Simulation summary

optB88-vdW gives ordered SnS1.5Se0.5 [P3m1] ((0001) plane strained biaxially by +1%, remaining dimensions unchanged) a conduction-band effective mass of 0.36 m0. DFT (r2SCAN) gives HfTi2VO8 [Pm] (+2.4% uniaxial strain along [100]) (remark: doubtful) a shortest center-to-vertex distance in the O coordination polyhedron of 1.799 Å. DFT (PBE) predicts that ordered Ta0.5Nb0.5S2 [P-6m2] has an electronic DOS in a window of about ±0.2 eV centered on the Fermi energy of 0.798 states/eV per atom. PBE+D3(BJ) gives Ti2N2FBr [Pmm2] a mean atomic volume of 14.8 Å³ per atom. DFT (PBEsol) predicts that Ti3NbCo8 [R3m] (-3% (11-20) biaxial strain) has an out-of-plane strain ε⊥ for the (11-20) orientation of 2.316 %. DFT (PBEsol) predicts that IrNi2Si6 [Immm] has an enthalpy of formation of -0.51 eV atom⁻¹. DFT (PBEsol) predicts that GaAl2B3As6 [P3m1] has a bulk modulus B0 of 91 GPa. PW91 predicts that Cd2ZnSe3 [I-4m2] has a mean atomic volume of 27.8 Å³ per atom. DFT (PBE) predicts that In3GaAl2N6 [P3m1] (under uniaxial strain of -0.8% in the [11-20] direction) has a mean atomic volume of 13.4 Å³ per atom. DFT (r2SCAN) predicts that Mg2Ni3Ga [R-3m] (+4.5% uniaxial strain along [1-100]) has a calculated band gap Eg of 0.00 eV. DFT (r2SCAN) predicts that CuZrH6 [R-3m] (remark: doubtful: it includes the strain energy of another functional's geometry) has an enthalpy of formation of 0.04 eV atom⁻¹. DFT (PBEsol) gives theta-Al2O3 [C2/m] (at 7.5 GPa) a mean atomic volume of 9.2 Å³ per atom. Measurements on Al2O3 (C2/m) at ambient pressure find a volume of 9.37 Å³/atom (diffraction). GLLB-SC predicts that Te2MoO9 [P-3m1] (pressurized to 6 GPa) has a calculated band gap Eg of 2.31 eV. DFT (PBEsol) gives Cs2NaBiF6 [P4/mmm] an enthalpy of formation of -2.59 eV atom⁻¹. DFT (PBEsol) predicts that ordered WSi0.5Ge0.5 [Pmmm] (remark: doubtful: it includes the strain energy of another functional's geometry) has an enthalpy of formation of 0.31 eV atom⁻¹. DFT (PBEsol) gives PdNiGe2 [P2_1/m] an electronic DOS in a window of about ±0.2 eV centered on the Fermi energy of 0.349 states/eV per atom. SevenNet-0 (machine-learned potential) predicts that ordered Pd2Ge0.75Si0.25 [P-6m2] has a mean atomic volume of 15.1 Å³ per atom. DFT (PBEsol) predicts that a freestanding sheet of LiBiBr4 (both in-plane lattice constants changed by +0.5%) has a mean distance to the closest neighbouring atom of 2.786 Å, a height difference Δz between the highest and lowest atoms of 3.339 Å, a shortest center-to-vertex distance in the Bi coordination polyhedron of 2.821 Å and a longest Bi–X distance (X = first-shell neighbor) of 2.889 Å. DFT (r2SCAN) predicts that NaTlO [P63mc] (+1% biaxial strain in the (0001) plane) has a conduction-band effective mass of 0.29 m0. rSCAN gives MnRu3 [Pmmm] (remark: doubtful) a mean atomic volume of 13.5 Å³ per atom. PBEsol+SOC predicts that magnesium antimonide [P-3m1] has a bulk modulus B0 of 45 GPa. As measured, it has a bulk modulus of 38 GPa (trigonal CaAl2Si2-type, 300 K, equation of state fit to powder XRD). DFT-LDA predicts that CoNiAl [Cm] (-2% (001) biaxial strain) has a magnetization M of 0.09 μ_B/atom. PBE+D3(BJ) gives ordered Hf0.5Zr0.25Ti0.25S2 [P2/m] (under uniaxial strain of +4.5% in the [010] direction) a mean atomic volume of 21.4 Å³ per atom. DFT (PBEsol) gives C1b MnNiSb a lowest ω_opt(Γ) (< 0 if imaginary) of 185.2 1/cm.